{"compound": "orthorhombic CaCoOS", "space_group": "Cmc21", "method": "SCAN+rVV10", "largest single-site spin moment (m_max) [μ_B]": 2.389, "measured": "CaCoOS (P63mc): ordered moment = 2.72 μB (for Co, 8 K, neutron powder diffraction)"}
{"compound": "rhombohedral CrSbF6", "space_group": "R-3", "method": "r²SCAN+rVV10", "largest single-site spin moment (m_max) [μ_B]": 2.568}
{"compound": "triclinic AgMnInTe3", "space_group": "P1", "method": "GGA-PBEsol", "largest single-site spin moment (m_max) [μ_B]": 4.130}
{"compound": "trigonal MnNiPdO6", "space_group": "P312", "method": "SCAN+rVV10", "largest single-site spin moment (m_max) [μ_B]": 2.749}
{"compound": "cubic Gd3ScC", "space_group": "Pm-3m", "system": "cell parameters taken from Gd3ScO", "method": "sX-LDA", "largest single-site spin moment (m_max) [μ_B]": 7.219}
{"compound": "trigonal V2SnPtS8", "space_group": "P3m1", "method": "rVV10", "largest single-site spin moment (m_max) [μ_B]": 1.164}
{"compound": "trigonal V3MoSe2Te6", "space_group": "P3m1", "method": "SCAN+rVV10", "largest single-site spin moment (m_max) [μ_B]": 1.348}
{"compound": "monoclinic Ag2CrInO4", "space_group": "C2/m", "method": "r²SCAN0", "remark": "not the ground state", "largest single-site spin moment (m_max) [μ_B]": 2.925}
{"compound": "Tl2NiBr5", "space_group": "I4mm", "method": "HSE", "largest single-site spin moment (m_max) [μ_B]": 1.149}
{"compound": "AgMn2GaTe4", "space_group": "I-42m", "system": "on the lattice of AgMn2InTe4", "method": "MS0", "largest single-site spin moment (m_max) [μ_B]": 4.380}
{"compound": "gamma-nickel orthosilicate", "system": "ε_biax = +3% in the (111) plane, all other strains zero", "method": "r²SCAN0", "largest single-site spin moment (m_max) [μ_B]": 1.770, "measured": "unstrained Ni2SiO4 (Pnma): ordered moment = 2.03 μB (for Ni, 2 K, neutron powder diffraction)"}
{"compound": "MnC2N2S2", "space_group": "P-1", "method": "rVV10+SOC", "largest single-site spin moment (m_max) [μ_B]": 4.215, "magnitude of the largest atomic orbital magnetic moment [μ_B]": 0.001, "measured": "MnC2N2S2 (C2/m): ordered moment = 4.02 μB (for Mn, at 1.5 K, by neutron diffraction, on a powder)"}
{"compound": "orthorhombic Li3RhO4", "space_group": "Cmmm", "system": "(010)-plane biaxial strain: -2%", "method": "DFT-LDA", "largest single-site spin moment (m_max) [μ_B]": 0.863}
{"compound": "triclinic MoN2F4", "space_group": "P-1", "method": "LDA+SOC", "largest single-site spin moment (m_max) [μ_B]": 1.674, "magnitude of the largest atomic orbital magnetic moment [μ_B]": 0.181}
{"compound": "monoclinic Ba2V3O9", "space_group": "P21", "method": "GGA-PBEsol", "largest single-site spin moment (m_max) [μ_B]": 0.713}
{"compound": "rhombohedral BaReF6", "space_group": "R-3", "method": "r²SCAN+rVV10", "largest single-site spin moment (m_max) [μ_B]": 2.578}